First-principles data

## In5AlP6 (C2/m)
PET-MAD-S 1.6 (machine-learned potential) results
formation energy: -0.13 eV/atom

## NbVO5 (P4/nmm), +1% uniaxial strain along [001]
r2SCAN results
lattice constant a: 6.760 Å
lattice constant c: 4.129 Å
density: 3.940 g/cm³
mean distance to the nearest neighbour: 1.726 Å
shortest distance from V to its first shell of neighbours: 1.709 Å
longest distance from V to its first shell of neighbours: 1.709 Å

## KLaSiSe2S2 (P21)
MACE-MPA-0 (machine-learned potential) results
lowest optical phonon at the zone centre (negative if imaginary): 52.95 cm⁻¹

## LaFe2Si (P63/mmc)
optPBE-vdW results
density of states within about 0.2 eV of the Fermi level: 0.649 states/eV per atom
spin polarisation near the Fermi level: 5.70 %
largest spin moment on one atom: 1.375 μB

## MnAl2B2 (P4/mbm)
PBEsol results
lowest optical phonon at the zone centre (negative if imaginary): 208.4 cm⁻¹

## Ta5AgIn4 (P4/mmm)
LDA results
density of states within about 0.2 eV of the Fermi level: 0.594 states/eV per atom

## NaPuCO5 (P63/mmc)
r2SCAN results
volume: 12.7 Å³/atom

## CrSn2TaO8 (Immm)
HSEsol results
calculated band gap: 3.08 eV

## RuIrCo (P3m1)
PET-OMat-S (machine-learned potential) results
remark: without LO-TO splitting
highest zone-center phonon frequency: 262 cm-1

## CS2 (Cmce), at 0.5 GPa
DD-r2SCANH results
calculated band gap: 5.37 eV

## SrTa2Sb2O11 (Cm)
HSE06 results
mean distance from the Sb site to its 4 nearest neighbours: 1.878 Å

## ScCo2 (Fd-3m), spins ferromagnetic
PBEsol results
lattice constant a: 6.789 Å
density: 6.912 g/cm³
mean distance to the nearest neighbour: 2.538 Å
experiment: ScCo2 (MgCu2 type, Fd-3m): a = 6.928 Å

## NaIBr6 (P-1)
PBEsol results
remark: doubtful
mean electron effective mass: 1.04 m_e

## RhNi3Al4 (P4/mmm)
r2SCAN results
lowest optical phonon at the zone centre (negative if imaginary): 137.9 cm⁻¹

## La2NAs (P4/mmm)
MACE-MPA-0 (machine-learned potential) results
volume: 24.5 Å³/atom

## CoPt (P-3m1), -0.5% biaxial strain in the (0001) plane
PBEsol results
volume: 13.0 Å³/atom
experiment: unstrained CoPt (P4/mmm): volume 13.34 Å³/atom (diffraction)